First-principles data

| crystal | symmetry | system | method | remark | result | expt. |
|---|---|---|---|---|---|---|
| C1 Mg1 N2 | No. 166 | - | DFT-PBE | - | ρ_calc 2.395 g/cm³; average nearest-neighbor distance ⟨d_NN⟩ 1.479 Å; lattice constant a 3.298 Å; lattice constant c 14.20 Å; mean distance between the magnesium site and the 6 closest atoms 2.217 Å | a = 3.273, c = 14.128 Å (powder X-ray diffraction) |
| Fe3PtNi3 | R3m | - | DFT-PBE | - | lattice constant a 2.604 Å; lattice constant c 43.77 Å; ρ_calc 10.44 g/cm³; average nearest-neighbor distance ⟨d_NN⟩ 2.502 Å; min. Ni–1NN distance 2.476 Å; maximum first-shell bond length around nickel 2.717 Å | - |
| Mo3 Re1 S8 | No. 25 | - | DFT-PBEsol | - | density of states within about 0.4 eV of the Fermi energy 0.278 states/eV per atom | - |
| rutile TaO₂ | - | 6 GPa | PET-OMat-S (machine-learned potential) | - | atomic volume 11.7 A^3/atom | TaO2 (I41/a) at ambient pressure: volume = 11.31 Å³/atom (diffraction) |
| Hf1 Mg4 O8 Si1 | No. 12 | 16 GPa | DFT-r2SCAN | - | atomic volume 9.8 A^3/atom | - |
| Hg1 Nb1 | No. 51 | - | DFT-PBEsol | - | enthalpy of formation 0.16 eV atom⁻¹ | - |
| La1 Nb2 O8 Y1 | No. 5 | -1% uniaxial deformation along [010] | MACE-MPA-0 (machine-learned potential) | - | atomic volume 13.5 A^3/atom | - |
| Ca2 La1 O6 Ru1 | No. 148 | - | SevenNet-l3i5 (machine-learned potential) | - | Hill-averaged shear modulus G_H 52.21 GPa; polycrystalline Young's modulus (Hill) 136.3 GPa; c11 216.0 GPa; c12 100.1 GPa; c13 67.95 GPa; c33 166.6 GPa | - |
| Ag3 V1 | No. 221 | +1% uniaxial deformation along [111] | DFT (LDA) | - | calculated energy gap 0.00 eV | - |
| Nb1 O8 Ti3 | No. 12 | (100) plane strained biaxially by -1.2% | DFT-PBEsol | - | strain-induced change in total energy 2.971 meV per atom; mean in-plane stress (negative in compression) -3.502 GPa | - |
| hexagonal VSi₂ | - | - | optB86b-vdW | doubtful: it includes the strain energy of another functional's geometry | enthalpy of formation -0.47 eV atom⁻¹ | formation enthalpy = -122 kJ/mol (298 K, Knudsen effusion mass spectrometry) |
| Hf1 O9 Sr3 Ti2 | No. 164 | (0001) plane strained biaxially by -3% | DFT-PBEsol | - | strain-induced change in total energy 25.62 meV per atom; mean in-plane stress (negative in compression) -11.09 GPa | - |
| Ag1 Sb1 Se2 | No. 156 | - | DFT-PBE | - | calculated energy gap 0.58 eV | Ag1 Sb1 Se2 (Fm-3m): band gap = 0.58 eV (298 K) |
| Ga2 O6 Sr1 Zr1 | No. 155 | - | DFT-PBEsol | - | atomic volume 11.1 A^3/atom | - |
| Nb1 Re1 S6 W1 | - | two-dimensional structure, +1% in-plane uniaxial strain perpendicular to the shortest lattice vector | PET-MAD-S 1.6+D3(BJ) (machine-learned potential) | - | strain-induced change in total energy 1.136 meV per atom; 2D uniaxial stress σ (positive in tension) 1.146 N/m | - |
| B2 La1 O6 Sc1 | No. 148 | - | DFT-r2SCAN | doubtful | CBM effective mass 5.16 m0 | - |